Calculated properties

* 3C-SiC (F-43m): PBE+D3(BJ) volume per atom 10.3 Å³/atom [lab value: volume 10.35 Å³/atom (diffraction)]
* ordered Ge0.5Si0.5O2 (I41md): SevenNet-0+D3(BJ) (machine-learned potential) volume per atom 8.7 Å³/atom
* BeBrCl (Pbam), -3% [001] uniaxial strain, lateral dimensions fixed: PBE+D3(BJ) effective mass of electrons 0.58 mₑ
* ordered SnS0.5Se0.5, isolated sheet: revTPSS (remark: doubtful: the k-points may have missed a band edge, or a crossing of bands) electron affinity (EA) 3.20 eV
* orthorhombic-I HfO2 (Pbca), on the lattice of TiO2: GGA-PBEsol mean nearest-neighbour distance 2.034 angstrom, mean Hf-site bond distance (CN = 6) 2.112 angstrom
* Co2Ni2GeSi3 (Pm), +1% uniaxial strain along [001]: GFN1-xTB (tight binding) volume per atom 13.0 Å³/atom
* Fe-Co-Ni compound FeCoNi2 (P-3m1): EAM (force field) (remark: without LO-TO splitting) highest-frequency Γ mode without LO–TO splitting 310 cm^-1
* HfVO4 (hafnium vanadium oxide) (P-4m2): GGA-PBE density 7.800 g/cm3, mean nearest-neighbour distance 1.981 angstrom, length of lattice vector a 3.476 angstrom, lattice constant c 5.169 angstrom, mean V-site bond distance (CN = 4) 1.952 angstrom
* SiO2 (Fddd): GGA-PBEsol harmonic average of the effective mass of holes over crystal directions 2.346 mₑ
* zinc-blende ZnS (F-43m): GGA-PBEsol length of lattice vector a 5.359 angstrom, density 4.206 g/cm3, mean nearest-neighbour distance 2.320 angstrom, d_min(Zn–first shell) 2.320 angstrom, first-shell Zn bond distance (max.) 2.320 angstrom [lab value: a = 5.42 Å (zinc blende, 300 K), density 4.088 g/cm³ (sphalerite, at STP)]
* Ga-Cu compound Ga2Cu (Fm-3m): GGA-PBE volume per atom 16.7 Å³/atom [lab value: Ga2Cu (P4/mmm): volume 15.59 Å³/atom (diffraction)]
* Al3InP4 (P-43m), +1% biaxial strain in the (001) plane: GGA-PBEsol density 3.049 g/cm3, mean nearest-neighbour distance 2.402 angstrom, d_min(Al–first shell) 2.385 angstrom, first-shell Al bond distance (max.) 2.386 angstrom, relative change in the (001) interplanar spacing -1.076 %